formula; space group; measured; theory; theoretical energy band gap [eV]
Bi4AlB11S24; No. 1; -; DFT-HSE06; 2.9
β-Ga2Se3; -; band gap 1.98 eV (β, 300 K, indirect, optical absorption); GW (G0W0@r²SCAN); 2.5
HfPtSn; No. 216; -; DD-r²SCANH with spin-orbit coupling; 1.2
Pd4ZnAl3; No. 166; -; DFT-r2SCAN; 0.0
LiC2O2; No. 87; -; DFT-r2SCAN; 3.2
NiGeS; No. 9; -; DFT-r2SCAN; 0.7
Cu2GaAlTe4; No. 121; Cu2GaAlTe4 (alloy, I-42d): band gap 1.65 eV (film, optical absorption); DFT-HSE06; 1.1
LaOBr2; No. 12; -; DFT-HSE06; 3.1
Li2ScCuSb2; P3m1; -; DFT-r2SCAN; 0.0
Tl3In2F7; No. 1; -; DFT-HSE06; 3.7
SrO; No. 194; SrO (phase not stated): band gap 5.7 eV (indirect, approximate); DFT-r2SCAN; 3.5
YCuS2; No. 19; -; DFT-HSE06; 2.1
NaPH2S4; No. 4; -; DFT-r2SCAN; 3.3
ScHO; R-3m; -; DFT-r2SCAN; 2.4
BaPbW2O8; No. 119; -; DD-r²SCANH with spin-orbit coupling; 6.5
AgTaO3; R-3c; -; DD-r²SCANH with spin-orbit coupling; 3.7